{"formula": "Ta₄ZrNbW₂Co₄", "sg": "Amm2", "case": "+0.75% biaxial strain in the (001) plane", "xc": "r2SCAN", "lattice constant a [Å]": 4.997, "lattice constant b [Å]": 8.741, "lattice constant c [Å]": 8.434, "density [g/cm³]": 13.62, "mean distance to the nearest neighbour [Å]": 2.557, "shortest distance from Nb to its first shell of neighbours [Å]": 2.618}
{"formula": "SiC", "sg": "P42/mnm", "case": "-1% uniaxial strain along [100]", "xc": "vdW-DF3-opt1", "energy relative to the unstrained cell [meV/atom]": 1.104, "uniaxial stress, positive in tension [GPa]": -3.058}
{"formula": "TiCoAl", "sg": "I4mm", "case": "-1.5% uniaxial strain along [001]", "xc": "r2SCAN", "resistivity times mean free path, ρλ (in the basal plane) [10⁻¹⁶ Ω m²]": 12.35, "resistivity times mean free path, ρλ (along c) [10⁻¹⁶ Ω m²]": 14.24}
{"formula": "Pb2SeTe", "sg": "R-3m", "xc": "HSE06", "volume [Å³/atom]": 32}
{"formula": "Mo₂IrCu", "sg": "Fmmm", "xc": "r2SCAN", "density of states within about 0.4 eV of the Fermi level [states/eV per atom]": 0.935, "highest zone-centre vibration of the computed cell [cm⁻¹]": 230.3}
{"formula": "Nb₄CuAgAl₆", "sg": "C2/m", "xc": "MACE-MPA-0 (machine-learned potential)", "shear modulus (Hill average) [GPa]": 69.61, "Young's modulus (Hill average) [GPa]": 180.7, "Poisson's ratio (Hill average)": 0.298, "longitudinal speed of sound in a polycrystal [km/s]": 6.307, "transverse speed of sound in a polycrystal [km/s]": 3.382, "elastic Debye temperature [K]": 446.0}
{"formula": "anatase TiO2", "sg": "I41/amd", "case": "+1.5% uniaxial strain along [110]", "xc": "PET-MAD-S 1.6 (machine-learned potential)", "mean lattice thermal conductivity at 300 K [W/(m K)]": 7.693, "lattice thermal conductivity across the c axis at 300 K [W/(m K)]": 9.299, "lattice thermal conductivity along the c axis at 300 K [W/(m K)]": 4.481, "mean lattice thermal conductivity at 300 K with a single isotope of each element [W/(m K)]": 7.713, "experimental value": "TiO2 (I41/amd): thermal conductivity = 13.9 W/(m K) (film, 345 nm, in the basal plane, 295 K, beam-offset time-domain thermoreflectance), thermal conductivity = 4.3 W/(m K) (film, 345 nm, along c, 295 K, time-domain thermoreflectance); TiO2 (anatase, I41/amd): thermal conductivity = 5.7 W/(m K) (300 nm polycrystalline sputtered film, through-thickness, electrical conductivity below 3 S/m, pulsed light heating thermoreflectance)"}
{"formula": "Sr₂HfO₄", "sg": "Pbam", "xc": "r2SCAN+rVV10", "volume [Å³/atom]": 15}
{"formula": "ZnCd₃Se₄", "sg": "Amm2", "xc": "HSE06", "density [g/cm³]": 5.166, "mean distance to the nearest neighbour [Å]": 2.565, "lattice constant a [Å]": 4.275, "lattice constant b [Å]": 10.54, "lattice constant c [Å]": 10.25, "mean distance from Cd to its 4 nearest neighbours [Å]": 2.654}
{"formula": "Y₂RuMg", "sg": "P4/mmm", "xc": "r2SCAN", "density [g/cm³]": 5.196, "mean distance to the nearest neighbour [Å]": 3.058, "lattice constant a [Å]": 3.438, "lattice constant c [Å]": 8.197, "mean distance from the Mg site to its 14 nearest neighbours [Å]": 3.545}
{"formula": "CuInSn", "sg": "P4₂/mmc", "xc": "r2SCAN", "density of states within about 0.2 eV of the Fermi level [states/eV per atom]": 0.328, "Drude plasma energy (mean over directions) [eV]": 7.556, "Drude plasma energy (in the basal plane) [eV]": 7.668, "Drude plasma energy (along c) [eV]": 7.328, "resistivity times mean free path, ρλ (mean over directions) [10⁻¹⁶ Ω m²]": 10.42, "resistivity times mean free path, ρλ (in the basal plane) [10⁻¹⁶ Ω m²]": 10.17}
{"formula": "TaSe2", "sg": "R-3m", "case": "-2.25% uniaxial strain along [11-20]", "xc": "rVV10", "density of states within about 0.2 eV of the Fermi level [states/eV per atom]": 0.563, "mean Fermi velocity [10⁵ m/s]": 4.876, "energy relative to the unstrained cell [meV/atom]": 4.156, "uniaxial stress, positive in tension [GPa]": -2.599}
{"formula": "Mg₄In₃Ga", "sg": "P4/mmm", "xc": "HSE06", "remark": "doubtful: it includes the strain energy of another functional's geometry", "formation energy [eV/atom]": -0.1}
{"formula": "Mg₂Pb₂SSe₃", "sg": "P3m1", "xc": "GLLB-SC", "electron effective mass [m_e]": 0.72}
{"formula": "GeSiC₃", "sg": "R-3m", "xc": "rVV10", "volume [Å³/atom]": 11}
{"formula": "beta-V2O5", "sg": "P21/m", "xc": "PBEsol+DMFT", "largest lasting moment of a d shell in the paramagnet [μB]": 0.061, "largest instantaneous moment of a d shell [μB]": 1.463}